When InGaAsSb [I-4m2, No. 119] is calculated with PBE0 (remark: doubtful: it includes the strain energy of another functional's geometry), the energy relative to the Pmm2 ordering is -0.206 meV per atom.
We ran TPSS on a 2D sheet of C (biaxial strain ε_∥ = +0.5%) and found that its elastic strain energy is 1.387 meV per atom and its average in-plane stress σ_2D (+ tensile, − compressive) is 2.028 N/m.
We ran r2SCAN on Al [I41/amd] and found that its atomic volume is 18.7 Å³/atom. In experiments on Al (Fm-3m), the volume is 16.41 Å³/atom (diffraction).
When alpha-GeS is calculated with rev-vdW-DF2, the electron effective mass m* is 0.26 m0.
We ran vdW-DF-cx on wurtzite Si0.5Ge0.5 (remark: without LO-TO splitting) and found that its highest phonon wavenumber at q = 0 (without LO–TO splitting) is 403 cm^-1. Experiment gives Si0.5Ge0.5 (diamond-type random alloy, Fd-3m) a highest zone-centre phonon of 490 cm⁻¹ (film, 300 K, Raman scattering).
When Ti4O5 (titanium oxide) [I4/m, No. 87] (at p = 3 GPa) is calculated with PBE, the density of states within about 0.2 eV of the Fermi energy is 0.436 states/eV per atom.
When spinel CuCr2S4 is calculated with SevenNet-0 (machine-learned potential), the ΔE_f is -0.67 eV/atom.
We ran HSE06@PBE on CsAuBr2Cl [Cm, No. 8] ((100) biaxial strain, ε = +1%) and found that its calculated minimum direct band gap is 0.807 eV.
We ran PBE on the Sc-Ag-Al compound Sc2Ag5Al [R-3m, No. 166] (-3% strain along [11-20], no Poisson relaxation) and found that its average nearest-neighbor distance is 2.797 Å, its shortest bond length from Sc to its first coordination sphere is 2.793 Å and its first-shell Sc bond distance (max.) is 3.339 Å.
We ran PBEsol on Ga2CS [R-3m, No. 166] and found that its atomic volume is 13.0 Å³/atom.
When SiPCl [P1] (+1.6% uniaxial strain along [001], other dimensions held) is calculated with r2SCAN+D3(BJ) (remark: doubtful), the electron effective mass m* is 0.84 m0.
We ran PBE+U on Sr3Ni2O5F2 [I4/mmm, No. 139] and found that its largest local magnetic moment (spin contribution) is 1.470 μ_B.
We ran PET-OMat-S (machine-learned potential) on B2 CoFe [Pm-3m] (-2.4% biaxial strain in the (001) plane) (remark: without LO-TO splitting) and found that its highest phonon wavenumber at q = 0 (without LO–TO splitting) is 249 cm^-1.
We ran PBE on Co4Ti4Ge7 (cobalt titanium germanide) [I4/mmm, No. 139] and found that its magnetization M is 0.00 μB/atom.
We ran PBEsol on CuAu-ordered GaAs0.5P0.5 and found that its atomic volume is 21.3 Å³/atom.
We ran LAK on ordered Hg0.2Cd0.8Te [I-4, No. 82] and found that its calculated minimum direct band gap is 0.942 eV. Experiment gives Hg0.2Cd0.8Te (alloy, F-43m) a band gap of 1.05 eV (300 K, optical transmission).